Compound & Space group & Case & Theory & Remark & Result & lab value \\
\hline
PtCu3 & Pm-3m & (111) surface, 10.8 Å film & GGA-PBE & doubtful & DOS within ~0.2 eV of E_F 0.427 states/eV per atom & - \\
LiCr3O8 (lithium chromium oxide) & Pnnm, #58 & - & r2SCAN meta-GGA & not the ground state & lattice constant a 6.222 Å; b-axis lattice constant 8.204 Å; lattice parameter c 5.447 Å & - \\
ZrSnS4 & P2/m & sheet, 3 layers & rVV10 & - & CBM depth below vacuum 6.5 eV & - \\
InGaAl2O6 (indium gallium aluminum oxide) & R3, #146 & neutral vacancy on the In sublattice, 40-atom host supercell & GGA-PBEsol & - & average outward movement of the atoms coordinating the defect site 0.105 Å; largest host-atom relaxation distance 0.211 Å & - \\
Hf2NbN3 (hafnium niobium nitride) & Immm, #71 & - & GGA-PBEsol & - & lattice constant a 3.160 Å; b-axis lattice constant 4.450 Å; lattice parameter c 9.501 Å; ρ 12.23 g/cm³; ⟨d_NN⟩ 2.217 Å; minimum atomic pair distance r_min 2.209 Å & - \\
BN & P-6m2, #187 & O dopant on a N site (site 1 of 2), on 1 of 18 sublattice sites & rev-vdW-DF2 & doubtful: the moment doesn't fit the electron count, so bands are partly filled on this k-mesh & net spin magnetisation per cell 0.874 μ_B; largest local spin magnetic moment μ_spin 0.068 μ_B & - \\
In4PAs2Sb & Pmm2, #25 & neutral P antisite on the Sb site, 32-atom host supercell & GGA-PBE & - & average outward movement of the atoms coordinating the defect site -0.202 Å; largest host-atom relaxation distance 0.203 Å & - \\
Li4Ga2AlInO8 & C2, #5 & - & mBJ & - & m_h* (harmonic average over directions) 2.148 m_e & - \\
Hf2SSe3 & Pm, #6 & freestanding sheet, 3-layer & r2SCAN+rVV10 & - & calculated band gap 0.9 eV & bulk Hf2SSe3 (alloy, P-3m1): band gap = 1.35 eV (300 K, optical absorption edge) \\
hexagonal TaB2 & - & neutral O at an interstitial site, 24-atom host supercell & GGA-PBE & - & DOS within ~0.4 eV of E_F 0.279 states/eV per atom & - \\
TiSiC2 & P3m1, #156 & - & HSE06 hybrid DFT & - & calculated band gap 1.9 eV & - \\
MnPdGe (manganese palladium germanide) & P-62m, #189 & - & GGA-PBE & - & total magnetic moment per atom 1.1 Bohr magnetons per atom & saturation moment per atom = 1.167 μB (powder, 6 K, saturation magnetization) \\